Simulation summary

VZr2Se3S3 in P1 by HSE06+D3(BJ) → maximum local spin moment 1.064 Bohr magnetons
HfV2N in P4/nmm, on the lattice of HfTa2N by PBEsol (remark: doubtful: two programs disagree under PBEsol) → maximum local spin moment 0.470 Bohr magnetons
TiMnRhSn in F-43m, No. 216, same cell size and shape as TiMnRhGe by LDA → maximum local spin moment 0.000 Bohr magnetons
AlNiF6 in R-3, No. 148, same cell size and shape as CrNiF6 by LAK → maximum local spin moment 2.257 Bohr magnetons
Cs2VMnF6 in Fm-3m, No. 225 by r2SCAN+SOC → maximum local spin moment 4.615 Bohr magnetons, max. abs. orbital moment on a single atom 0.028 Bohr magnetons
VInBiF6 in P3, No. 143 by r2SCAN → maximum local spin moment 2.389 Bohr magnetons
KRhF6 in R-3 by HISS → maximum local spin moment 1.268 Bohr magnetons
CdRuF6 in R-3, No. 148 by HSE06 → maximum local spin moment 1.671 Bohr magnetons
AgCuF6 in R-3, No. 148, (11-20) biaxial strain, ε = -1.2% by TASK → maximum local spin moment 0.944 Bohr magnetons
InMnGaF6 in P312, No. 149, (0001) biaxial strain, ε = -1.5% by r2SCAN → maximum local spin moment 4.423 Bohr magnetons, E(ε) − E(0) 2.071 meV per atom, direction-averaged in-plane stress σip (positive for tension) -1.337 GPa
defect chalcopyrite manganese thiogallate, (001) biaxial strain, ε = -1.5% by HSE06 → maximum local spin moment 4.465 Bohr magnetons, E(ε) − E(0) 1.597 meV per atom, direction-averaged in-plane stress σip (positive for tension) -0.777 GPa
YCrF6 in Fm-3m, No. 225 by r2SCAN → maximum local spin moment 2.546 Bohr magnetons
K2AuCoO4 in Pm, No. 6 by HSE06 → maximum local spin moment 1.743 Bohr magnetons
Mo2TiS3Se3 in R3, No. 146, same cell size and shape as Zr2TiS3Se3 by r2SCAN+rVV10 → maximum local spin moment 1.614 Bohr magnetons
Ni2CuAgC8N8 in Amm2 by CAM-B3LYP → maximum local spin moment 0.755 Bohr magnetons
Cs2MoOF5 in I4mm, No. 107, (001) biaxial strain, ε = -2.4% by LDA → maximum local spin moment 0.813 Bohr magnetons, E(ε) − E(0) 2.402 meV per atom, direction-averaged in-plane stress σip (positive for tension) -0.889 GPa
LiFeTi2O6 in R3, No. 146 by PBEsol+SOC (remark: not the ground state) → maximum local spin moment 3.932 Bohr magnetons, max. abs. orbital moment on a single atom 0.018 Bohr magnetons
Hf2RuTiO8 in Cmmm by HSE06 → maximum local spin moment 1.604 Bohr magnetons
Gd4O4SeS in C2/m by RS-DDH → maximum local spin moment 6.929 Bohr magnetons
manganese hexafluorozirconate (MnZrF6) in Fm-3m, No. 225, same cell size and shape as MnTiF6 by MGGAC → maximum local spin moment 4.615 Bohr magnetons
CeIrCoO6 in P312, No. 149 by HSE06 → maximum local spin moment 0.877 Bohr magnetons
SrMoF6 in I4/m, No. 87, +2% strain applied along the [110] axis by HSE06 → maximum local spin moment 1.737 Bohr magnetons
Cs3CuF6 in P-1, No. 2 by PBEsol+SOC → maximum local spin moment 1.070 Bohr magnetons, max. abs. orbital moment on a single atom 0.096 Bohr magnetons
xenotime-type gadolinium arsenate by SOGGA11 → maximum local spin moment 6.783 Bohr magnetons
MnMgC2O6 in R-3, No. 148 by LDA+U → maximum local spin moment 4.619 Bohr magnetons
Li3IrO4 in Cmmm by r2SCAN (remark: not the ground state) → maximum local spin moment 0.898 Bohr magnetons
RbVCl3 in P63/mmc by mTASK (remark: not the ground state) → maximum local spin moment 2.788 Bohr magnetons [lab value: ordered moment 2.31 μB (for V, neutron diffraction)]
CsK2CeCl6 in R3, No. 146 by MGGAC → maximum local spin moment 1.045 Bohr magnetons
FeAuF6 in R-3, No. 148, (10-10) biaxial strain, ε = -0.8% by PBEsol → maximum local spin moment 3.481 Bohr magnetons, E(ε) − E(0) 0.284 meV per atom, direction-averaged in-plane stress σip (positive for tension) -0.385 GPa
BaRhAsO6 in P312, No. 149, same cell size and shape as BaRhSbO6 by r2SCAN → maximum local spin moment 0.989 Bohr magnetons
Na2CrOCl5 in Cm by PBEsol → maximum local spin moment 0.830 Bohr magnetons
Sr2MnO3 in Immm, No. 71, +1% strain applied along the [010] axis by HSE06 (remark: doubtful: the k-mesh, or the interpolation on it, may be too coarse) → maximum local spin moment 3.465 Bohr magnetons